DFT results

| compound | space group | system | measured | functional | remark | result |
|---|---|---|---|---|---|---|
| rock-salt PbS(110) surface | - | d_slab = 6.3 Å | PbS (Fm-3m): work function 4.8 eV | PBEsol | - | electron work function 4.3 eV |
| HfNi2Si2(100) surface | I4/mmm | d_slab = 7.4 Å | - | WC | - | density of states N(E) averaged over approximately E_F ± 0.2 eV 0.830 states/eV per atom |
| CaMg2Sb2 | - | thin (0001)-oriented layer, ~8 Å thick, outermost Mg replaced by Pb | - | PBEsol | - | ionization energy 3.2 eV |
| Ga3P2Sb | I-4m2 | - | Ga3P2Sb (alloy, F-43m): band gap 1.7 eV (film, spectroscopic ellipsometry) | PBEsol | - | theoretical maximum bandgap in the neighbourhood of the Fermi energy 0.438 eV; theoretical gap between the highest occupied and lowest unoccupied levels 0.438 eV |
| Pt2Si | I4/mmm | neutral Pt vacancy defect, 24-site supercell, μ_Pt at the Pt-rich limit | - | PBEsol | - | E_form 2.0 eV |
| ordered K0.5Na0.5Ta0.5Nb0.5O3 | F-43m | - | - | MACE-MPA-0 (machine-learned potential) | - | highest Γ-point phonon frequency of the simulation cell 895.1 cm⁻¹ |
| CoAl7(010) surface | C2/m | d_slab = 7.1 Å | - | PBEsol | - | γ_surf 1.3 J/m^2 |
| CdZnO2 | - | (11-20) film, about 8 Å thick (on the ordered crystal's own axes), with Sn for the outermost Cd | - | PBEsol | - | average nearest-neighbour interatomic distance 1.986 angstrom; thickness excluding van der Waals radii 7.441 angstrom; shortest interatomic distance between a substituted site and the remainder of the film 2.076 angstrom |
| ordered Ga0.4Al0.6P0.6As0.4 | Imm2 | - | - | PBEsol | - | theoretical maximum bandgap in the neighbourhood of the Fermi energy 1.389 eV; theoretical gap between the highest occupied and lowest unoccupied levels 1.389 eV |
| InBi(100) surface | P4/nmm | d_slab = 12.4 Å | - | PBE | - | average nearest-neighbour interatomic distance 3.217 angstrom; height difference between the highest and lowest nuclei in the film 9.937 angstrom; minimum interatomic distance 3.165 angstrom |
| Sn3Te2(010) surface | P21/m | d_slab = 8.1 Å | - | PBEsol | doubtful | density of states N(E) averaged over approximately E_F ± 0.2 eV 0.316 states/eV per atom |
| ordered CuIn0.5Al0.5O2 | P-3m1 | neutral O vacancy defect (next to 3 Al and 1 Cu), 32-atom supercell, elemental reference states | - | PBE | - | E_form 5.1 eV |
| delta-TiN(110) surface | - | d_slab = 6.0 Å | - | BLYP | - | density of states N(E) averaged over approximately E_F ± 0.2 eV 0.552 states/eV per atom |
| ordered CdS0.5Se0.5 | P3m1 | neutral Se vacancy defect (site 1 of 2), 32-atom supercell, elemental reference states | - | PET-OMat-S (machine-learned potential) | - | E_form 2.6 eV |
| ZrWN2 | P-6m2 | neutral N vacancy (next to 3 W and 2 Zr), 32-atom cell | - | BLYP | - | density of states N(E) averaged over approximately E_F ± 0.4 eV 0.406 states/eV per atom |
| ZnSiN2 | R3m | substitutional C impurity at the N site (next to 1 Si), 1-in-14 replacement | - | MACE-MPA-0 (machine-learned potential) | - | energy of substitution 2.5 eV |